Computed values

| compound | space group | system | experiment | method | remark | magnetic moment [μB per atom] |
|---|---|---|---|---|---|---|
| ordered VSnS₃.₅Se₀.₅ | P3m1 | - | - | LDA+U | - | 0.18 |
| alpha-VSO5 | P4/n | spins ferromagnetic | - | B3LYP | - | 0.14 |
| spinel Co₃O₄ | - | - | - | DFT-r2SCAN | - | 0.00 |
| EuPdPtAs₂ | P4/nmm | +1.5% biaxial strain in the (001) plane | - | DFT-PBE | - | 1.36 |
| CdMnS₂ | R3m | - | - | WC | not the ground state | 1.25 |
| MnVO₃ | R3̄ | at 6 GPa | - | PBEsol+U | - | 0.80 |
| RuAg | Cmmm | at 9 GPa | - | DFT-PBE | - | 0.39 |
| L10 NiFe | P4/mmm | +3% biaxial strain in the (110) plane, other dimensions held | unstrained NiFe (alloy, Fm-3m): saturation moment per atom = 1.64 μB (magnetic induction) | DFT (LDA) | - | 1.51 |
| Th₂FeS₅ | C2/c | spins ferromagnetic | - | rSCAN | - | 0.50 |
| TiBr₃ | - | nanosheet, +0.75% biaxial strain in its plane | - | DFT (LDA) | - | 0.25 |
| MoPI | P6̄m2 | - | - | DFT-r2SCAN | - | 0.32 |
| SrEu | Cmmm | - | - | DFT-PBEsol | - | 0.00 |